Computed values

With LAK, we obtain for CaIr₂Zr₂ (space group I4/mmm) (-1.5% (001) biaxial strain) a volume of 22.8 A^3/atom.
With SevenNet-l3i5 (machine-learned potential), we obtain for ZrAgAl (space group Amm2) a volume of 18.5 A^3/atom.
Calculations on antifluorite lithium telluride (space group Fm3̄m) with PBEsol+D3(BJ) yield a volume of 21.2 A^3/atom. In experiments on it, the volume is 22.93 Å³/atom (diffraction).
With mBEEF, we obtain for L12 Pt3Ga (space group Pm-3m) a volume of 14.4 A^3/atom. In the lab, Pt3Ga (P4/mbm) shows a volume of 14.76 Å³/atom (diffraction).